Computed values

* trigonal WTiS2Se2 (P3m1), lattice parameters set to WZrS2Se2 values: LAK calculated band gap 0.00 eV
* MgAg2Sn (P4/mmm): HSE06 calculated band gap 0.00 eV
* Nb2Ta2S5Se3 (P3m1), at 3 GPa: TASK calculated band gap 0.00 eV
* rhombohedral KLi2InF6 (R-3): PBEsol calculated band gap 5.58 eV
* Cu2AlGaTe4 (Pc): r²SCANh calculated band gap 1.48 eV; vs experiment: Cu2AlGaTe4 (alloy, I-42d): band gap 1.65 eV (film, optical absorption)
* ScIr2Cd (Fm-3m): LDA (VWN) calculated band gap 0.00 eV
* rhombohedral Hf2TiSe6 (R-3), lattice parameters set to Hf2ZrSe6 values: LDA calculated band gap 0.22 eV
* monoclinic CaHgAs (C2/m): SCAN calculated band gap 0.28 eV
* NbCo2Pb (Fm-3m), on the lattice of NbCo2Sn: rMGGAC calculated band gap 0.00 eV
* orthorhombic ordered Ti1.5Hf1.5V (Immm), at a pressure of 4 GPa: WC calculated band gap 0.00 eV
* Ti2InAl (P4/mmm), -1.6% biaxial strain in the (100) plane: PBEsol+DMFT calculated band gap 0.00 eV
* CuAgGeS3 (Cm), -1.5% biaxial strain in the (001) plane: HSEsol calculated band gap 0.67 eV
* ZnHgS2 (P21/m): HSE06 calculated band gap 1.74 eV
* hexagonal TaRe3Se6Te2 (P-6m2): HSE06+D3(BJ) calculated band gap 0.00 eV
* rhombohedral TmInTe2 (R-3m): HSE06 calculated band gap 0.00 eV
* Ga4Al3PAs6 (R3m): r²SCAN calculated band gap 1.38 eV